Calculated properties

Task: estimate the PET-OMat-S (machine-learned potential) result for CsRb3H4Se4 (P1) (-1% uniaxial strain along [100]).
Answer: strain energy per atom 0.205 meV per atom and longitudinal stress in uniaxial tension (+) or compression (−) -0.220 GPa

Task: estimate the optB88-vdW result for Ba₂Zn₂O₂SeTe (P3m1) (remark: doubtful: it includes the strain energy of another functional's geometry).
Answer: formation energy per atom -1.87 eV atom⁻¹

Task: estimate the HSE result for MgCd₂HgS₄ (P3m1).
Answer: theoretical smallest direct gap 1.764 eV

Q: What does GGA-PBEsol give for BaCa₂P₂ (P3̄m1)?
A: The ε(0) is 16.1.

Task: estimate the r²SCAN result for Ta₃VO₁₀ (P1).
Answer: mean atomic volume 11.5 A^3/atom

Q: What does GGA-PBEsol give for Ca₂LaTaO₆ (R3̄)?
A: The elastic constant C13 is 74.48 GPa, the elastic constant C33 is 193.1 GPa, the elastic constant C44 is 58.62 GPa, the Poisson's ratio (Voigt–Reuss–Hill average) is 0.295, the polycrystalline longitudinal sound velocity is 6.120 km/s and the transverse elastic wave velocity in the polycrystal is 3.301 km/s.

Q: What does GGA-PBEsol give for IrPt₅Ni₃ (P31m)?
A: The density of states N(E) averaged over approximately E_F ± 0.2 eV is 1.676 states/eV per atom, the near-E_F spin polarization is -26.75 %, the Hill shear modulus is 107.1 GPa, the Young's modulus (Voigt–Reuss–Hill average) is 283.2 GPa, the elastic constant C11 is 456.1 GPa and the elastic constant C12 is 207.8 GPa.

Q: What does r²SCAN give for Zr₂CO (R3m) (remark: doubtful)?
A: The basal-plane ρ_e-ph at room temperature is 33.29 μΩ cm, the phonon-limited electrical resistivity ρ_c at room temperature is 75.02 μΩ cm, the λ is 0.187 and the electron mean free path at room temperature is 11.75 nm.

Task: estimate the GGA-PBEsol result for Na₂GeBr₂Cl₂ (Cmmm) (+2% uniaxial strain along [010]).
Answer: mean atomic volume 26.8 A^3/atom

Q: What does r2SCAN-L give for ZnPt2Si2 (C2/m)?
A: The mean atomic volume is 16.3 A^3/atom.

Q: What does HSE06+D3(BJ) give for WTi2S5Te (P3m1) (on the lattice of WMo2S5Te)?
A: The theoretical E_gap is 0.00 eV.

Q: What does GGA-PBEsol give for LaYAg₂ (Amm2)?
A: The formation energy per atom is -0.26 eV atom⁻¹.

Q: What does r²SCAN give for NaAlSe₂ (C2/c) (+1.6% biaxial strain in the (001) plane) (remark: without LO-TO splitting)?
A: The ω_max(Γ) is 425 cm^-1.

Task: estimate the MACE-MPA-0 (machine-learned potential) result for Li2SrTiO4 (I-42m).
Answer: formation energy per atom -2.83 eV atom⁻¹

Q: What does GGA-PBEsol give for wurtz-stannite Cu₂CdSiSe₄ (-1% uniaxial strain along [100])?
A: The strain energy per atom is 0.489 meV per atom and the longitudinal stress in uniaxial tension (+) or compression (−) is -0.707 GPa.

Task: estimate the r²SCAN result for YHf₂Al₆ (P6/mmm).
Answer: mean atomic volume 18.4 A^3/atom

Q: What does LDA give for Lu₂TeSeH₂ (P6̄m2) (1 + 1 superlattice)?
A: The formation energy per atom is -1.33 eV atom⁻¹.

Q: What does LDA give for TiAg2Al3 (Pm)?
A: The mean atomic volume is 15.6 A^3/atom.

Q: What does rMS-RPBEl give for MoRuNiAl (F4̄3m)?
A: The density of states N(E) averaged over approximately E_F ± 0.2 eV is 0.995 states/eV per atom, the mean Fermi velocity ⟨v_F⟩ is 2.145 10⁵ m/s, the near-E_F spin polarization is -62.26 % and the largest single-site spin moment (m_max) is 0.595 μB.

Task: estimate the LDA result for beta-indium monoselenide (+1% uniaxial strain along [11-20], other dimensions held).
Answer: lowest zone-center optical phonon frequency (negative if imaginary) 14.87 cm^-1

Q: What does HSE06+D3(BJ) give for LiHgCl₃ (C2/m)?
A: The theoretical smallest direct gap is 3.717 eV and the harmonic mean of the directional hole effective masses is 1.452 m0.

Q: What does HSE give for InAlSe₂ (C2/c)?
A: The maximum phonon frequency at Γ (simulation cell) is 425.0 cm^-1.

Q: What does r²SCAN give for Sc₂AlN₃ (Immm) (+3.6% uniaxial strain along [010])?
A: The mean atomic volume is 10.7 A^3/atom.

Q: What does r²SCAN give for lanthanum yttrium oxide (P2₁/m)?
A: The Debye temperature from elastic constants is 344.8 K.

Task: estimate the r²SCAN result for Cs₄KCuO₂Se (P4/mmm).
Answer: electron effective mass 0.52 m0

Task: estimate the GGA-PBEsol result for L12 CrPd₃ (remark: not the ground state).
Answer: mean atomic volume 14.1 A^3/atom

Task: estimate the GGA-PBEsol result for KAlSe₂ (R3̄m).
Answer: formation energy per atom -1.03 eV atom⁻¹

Task: estimate the GGA-PBEsol result for TiNi2In (Fm-3m).
Answer: formation energy per atom -0.38 eV atom⁻¹
Experimentally, it has a formation enthalpy of -0.2954 eV/atom (298 K, direct reaction calorimetry).

Q: What does AM05 give for TiNbCN (P3̄m1) (on the lattice of TiMoCN)?
A: The density of states N(E) averaged over approximately E_F ± 0.2 eV is 0.406 states/eV per atom.

Task: estimate the HSE result for Pt3Cd (Pm-3m).
Answer: density of states N(E) averaged over approximately E_F ± 0.2 eV 0.726 states/eV per atom and mean Fermi velocity ⟨v_F⟩ 5.384 10⁵ m/s

Task: estimate the r²SCAN result for Ti₂GaN (P6₃/mmc).
Answer: D_calc 5.782 g/cm³, average nearest-neighbor distance 2.252 Å, unit cell dimension a 2.997 Å, c 13.25 Å and average distance from the Ga site to its 12 nearest neighbors 2.882 Å
In experiments on Ti2GaN (P63/mmc), the density is 5.73 g/cm³ (hexagonal, from lattice parameters) and a = 3 Å (hexagonal).

Q: What does GGA-PBEsol give for SnPbSi2O8 (Cmm2) (remark: doubtful)?
A: The relative permittivity ε_r (electronic contribution, averaged over directions) is 4.933 and the n_avg (long-wavelength limit, mean over directions) is 2.221.